Computed values

Cd2Ge7O16 [P-4b2] by DFT-HSE06 -> volume 11.9 Å³/atom; vs experimental value: volume = 11.85 Å³/atom (diffraction)
Ca3Ti2O7 [Cmc21] by DFT-HSE06 -> volume 11.8 Å³/atom
CdInPSe [#31] by r2SCAN+rVV10 -> volume 26.9 Å³/atom
trirutile Fe2TeO6 by DFT-r2SCAN -> volume 10.8 Å³/atom; vs experimental value: volume = 10.71 Å³/atom (diffraction)